First-principles data

r²SCAN+U run on Tl7Fe2F11 [C2/m, #12] finished: maximum local magnetic moment = 3.43 μB, spontaneous magnetization = 0.00 T, energetic preference for ferromagnetism over the lowest-lying alternative ordering = -29 meV per magnetic atom
r²SCAN run on NaGdSiSe4 [Pnma, #62] finished: maximum local magnetic moment = 6.99 μB, spontaneous magnetization = 0.00 T, energetic preference for ferromagnetism over the lowest-lying alternative ordering = -1 meV per magnetic atom
r²SCAN run on Cs2Mn3Te4 [Ibam] finished: maximum local magnetic moment = 4.35 μB, spontaneous magnetization = 0.00 T, energetic preference for ferromagnetism over the lowest-lying alternative ordering = -189 meV per magnetic atom
r²SCAN run on Mn5F12 [P-1, #2] finished: maximum local magnetic moment = 3.90 μB, spontaneous magnetization = 0.00 T, absolute DOS spin polarization at EF = 0.0 %, energetic preference for ferromagnetism over the lowest-lying alternative ordering = -4 meV per magnetic atom
r²SCAN run on L21 Rh2MnAl finished: maximum local magnetic moment = 3.88 μB, spontaneous magnetization = 0.00 T, absolute DOS spin polarization at EF = 0.0 %, energetic preference for ferromagnetism over the lowest-lying alternative ordering = -20 meV per magnetic atom
r²SCAN+rVV10 run on Au2TcI6 [R-3] finished: maximum local magnetic moment = 2.15 μB, spontaneous magnetization = 0.00 T, energetic preference for ferromagnetism over the lowest-lying alternative ordering = -28 meV per magnetic atom
r²SCAN+U run on AgMnO2 [I-42d] finished: maximum local magnetic moment = 3.16 μB, spontaneous magnetization = 0.00 T, energetic preference for ferromagnetism over the lowest-lying alternative ordering = -8 meV per magnetic atom
r²SCAN+rVV10 run on FeCl3 [P-1] finished: maximum local magnetic moment = 3.92 μB, spontaneous magnetization = 0.00 T, energetic preference for ferromagnetism over the lowest-lying alternative ordering = -43 meV per magnetic atom [experimental value: FeCl3 (R-3): ordered moment = 4.3 μB (for Fe, 4.2 K, neutron diffraction)]